First-principles data

Cu2MgS4Si (100) surface (I-42m, tetragonal), 10.8 Å thick layer; HSE06; theoretical E_g 2.43 eV [expt.: bulk Cu2MgS4Si (Pmn21): band gap 3.2 eV (powder, UV/Vis/NIR diffuse reflectance)]
Ca2PtAu (P4/mmm), (110) surface, 7.4 Å film; PBEsol (remark: doubtful); density of states N(E) averaged over approximately E_F ± 0.2 eV 0.341 states/eV per atom
Y3Sc5S8 (yttrium scandium sulfide) (R-3m, rhombohedral); PBEsol; density of states N(E) averaged over approximately E_F ± 0.4 eV 0.496 states/eV per atom
Ba2Zn4Ga3Ge (barium zinc gallium germanide) (C222, orthorhombic), Hg(Ga) (5-fold site), 1/9 substitution; HSE06 (remark: doubtful); substitution energy 0.05 eV
Au5Sb3 (gold antimonide) (Pmm2, orthorhombic), Pb(Sb) (site 1 of 3), 1/12 substitution; optB88-vdW (remark: doubtful); density of states N(E) averaged over approximately E_F ± 0.4 eV 0.362 states/eV per atom
Pd2Au8Ag intermetallic, slab model of the (110) surface, approximately 8 Å thick, indexed in the ordered unit cell, with Cu on the outermost Au sites; PBEsol; vacuum work function 4.96 eV
Au3In5Sb (gold indium antimonide) (Imm2, orthorhombic), (010) surface plane, 13.9 Å thick layer; r2SCAN; average distance from each atom to its closest neighbor 2.841 Å; separation of the film's two opposite outermost atomic planes 12.29 Å; closest atom–atom distance 2.782 Å
Ru2NiAgAl6 intermetallic (Amm2, orthorhombic), neutral V(Ru) (next to 9 Al, 1 Ni and 4 Ru), calculated in a cell of 30 atoms; r2SCAN; mean outward displacement of first-shell atoms from the defect site -0.043 Å; largest displacement of a host atom 0.223 Å
IrGe4 (P3121), Mn substituting for Ge (site 1 of 3), 1 in 24; r2SCAN; density of states N(E) averaged over approximately E_F ± 0.4 eV 0.240 states/eV per atom; degree of spin polarisation around E_F 5.49 %; cell spin magnetic moment 4.112 Bohr magnetons; maximum local spin moment 4.115 Bohr magnetons
Ta3W2Mo (P3m1), Nb substituting for Mo, 1 in 6; HSE06; density of states N(E) averaged over approximately E_F ± 0.4 eV 0.664 states/eV per atom
Bi-I, Rh(Bi), 1/32 substitution; optB88-vdW (remark: doubtful); density of states N(E) averaged over approximately E_F ± 0.4 eV 0.291 states/eV per atom
ordered Zr0.5Ti0.5O2 (001) surface (P21, monoclinic), 10.2 Å thick layer; r2SCAN; surface formation energy 2.64 J/m²
Ti3NbN (titanium niobium nitride) (R-3m, rhombohedral); PBEsol; density of states N(E) averaged over approximately E_F ± 0.4 eV 0.682 states/eV per atom
Hg4MgSTe4 (Imm2, orthorhombic), neutral S(Te) (site 1 of 4), calculated in a cell of 50 atoms; r2SCAN; mean outward displacement of first-shell atoms from the defect site -0.221 Å; largest displacement of a host atom 0.222 Å
As3Cd2PSi2 (C2, monoclinic); evGW@r²SCAN; theoretical E_g 1.79 eV
ScHf5C6 (scandium hafnium carbide) (C2/m, monoclinic); r2SCAN; lattice parameter along the a axis 5.691 Å; b-axis length 9.847 Å; c-axis lattice parameter 5.682 Å; ρ 11.17 g/cm³; average distance from each atom to its closest neighbor 2.307 Å; angle between the a and c axes of the conventional cell 109.5 °